trigonal ordered Ge0.875Sn0.125 in P3m1 ((0001) in-plane biaxial strain of +3%, no out-of-plane cell relaxation) was studied in PBEsol, where its avg. NN distance rNN equals 2.522 Å, its distance from germanium to the closest atom in its first coordination shell equals 2.484 Å and its longest Ge bond length in the first coordination shell equals 2.662 Å. Experiment gives TiB2 (P6/mmm) a volume of 8.59 Å³/atom (diffraction). hexagonal TiB2 was studied in MACE-MPA-0 (machine-learned potential), where its cell volume per atom equals 8.5 A^3/atom. Experimentally, TaIrTe4 (Pmn21) has a = 3.8, b = 12.47, c = 13.24 Å (single crystal, single-crystal X-ray diffraction, on the paper's own axes). TaIrTe4 in Pmn21 (-2% biaxial strain in the (001) plane) was studied in r2SCAN+D3(BJ), where its unit cell dimension a equals 3.707 Å, its unit cell dimension b equals 12.30 Å, its c-axis length equals 13.69 Å, its theoretical density equals 9.403 g cm⁻³, its avg. NN distance rNN equals 2.687 Å and its distance from tellurium to the closest atom in its first coordination shell equals 2.641 Å. RbGaCuN2 in P-4m2 (+2% uniaxial strain along [001]) was studied in LDA (remark: doubtful), where its uniaxial stress σ (positive in tension) equals 1.601 GPa. hexagonal Ti3Co3Ge2Si in P-6 (biaxial ε∥ = -1%, (0001) plane) was studied in PBEsol, where its unit cell dimension a equals 5.973 Å, its c-axis length equals 3.763 Å, its theoretical density equals 7.053 g cm⁻³, its avg. NN distance rNN equals 2.387 Å, its distance from titanium to the closest atom in its first coordination shell equals 2.558 Å and its longest Ti bond length in the first coordination shell equals 2.666 Å. Within PBE, trigonal ordered WTaS0.5Se3.5 in P3m1 (remark: doubtful: it includes the strain energy of another functional's geometry) is found to have an E_f of -0.70 eV/atom. An ultrathin sheet of SnPtSe4 (ε_biax = +2% in plane) was studied in HSE06@PBE, where its electron affinity equals 4.49 eV. As measured, Mn3O4 (hausmannite, I41/amd) has an ordered moment of 3.78 μB (for Mn, 29 K, tetrahedral A site). orthorhombic Mn3O4 in Fdd2 was studied in PBEsol, where its maximum spin magnetic moment on a single atom equals 4.128 Bohr magnetons. rhombohedral ordered Sc0.5In0.5N in R-3m (biaxial ε∥ = +2.4%, (0001) plane) was studied in GW (G0W0@PBE), where its theoretical VBM–CBM gap equals 2.58 eV. rhombohedral Li2PNbS6 in R3 was studied in PBE, where its theoretical density equals 2.439 g cm⁻³, its avg. NN distance rNN equals 2.182 Å, its unit cell dimension a equals 6.326 Å, its c-axis length equals 19.46 Å and its average nearest-neighbor distance at the 6-coordinate P site equals 2.855 Å. Within rev-vdW-DF2, monoclinic GeBiSbS4 in Cm is found to have an E_f of -0.37 eV/atom. Within EAM (force field), rhombohedral CoCu3Al3 in R3m ((0001) in-plane biaxial strain of +2.4%, no out-of-plane cell relaxation) (remark: doubtful: it relaxed to a cell whose proportions differ from the given one's by over 8%) is found to have a strain energy of 10.68 meV/atom and an avg. in-plane stress (+ = tension) of 5.122 GPa. Within PBE+D3(BJ), trigonal ordered CdCl1.5Br0.5 in P3m1 is found to have a cell volume per atom of 26.0 A^3/atom. Within PET-OMat-S (machine-learned potential), rock-salt SnAs in Fm-3m is found to have a bulk modulus of 66 GPa. Within r²SCAN, orthorhombic ZnSnN2 in Pmn21 is found to have an energy relative to the ordered Pna21 structure of 98.43 meV/atom. Within PBE, InVO4 in I-4m2 is found to have an E_f of -1.87 eV/atom. VWMoSi6 in Fmm2 (+6.75% shear strain between [100] and [010]) was studied in PBE, where its density of states N(E) averaged over approximately EF ± 0.2 eV equals 0.344 states/eV per atom, its strain energy equals 38.16 meV/atom and its tangential stress equals 13.46 GPa. hexagonal BaScIr6Si4 in P6/mmm was studied in PET-OMAD-S (machine-learned potential), where its cell volume per atom equals 16.3 A^3/atom. Within PBEsol, tetragonal Mg2ZnO3 in I4/mmm ((001) in-plane biaxial strain of +1.5%, no out-of-plane cell relaxation) is found to have a strain energy of 4.565 meV/atom and an avg. in-plane stress (+ = tension) of 5.323 GPa. As measured, GdH3O3 (P63/m) has a volume of 9.00 Å³/atom (diffraction). Within MACE-MPA-0 (machine-learned potential), hexagonal GdH3O3 is found to have a cell volume per atom of 9.2 A^3/atom. monoclinic RuO4 in C2/c (under 6 GPa) was studied in vdW-DF-C09 (remark: doubtful), where its reciprocal of the direction-averaged inverse hole effective mass equals 1.445 m_0. Within PBE, monoclinic HfTi2VS8 in P2/m (remark: doubtful: the average over energy may be far from the value at the Fermi level itself, and can even change the other way) is found to have a density of states N(E) averaged over approximately EF ± 0.4 eV of 0.320 states/eV per atom. tetragonal AuI in P42/ncm (biaxial ε∥ = +1.5%, (001) plane) was studied in PBE0, where its theoretical VBM–CBM gap equals 2.72 eV. In the lab, Ru (P63/mmc) shows a volume of 13.57 Å³/atom (diffraction). cubic Ru in Fm-3m was studied in rSCAN, where its cell volume per atom equals 13.5 A^3/atom.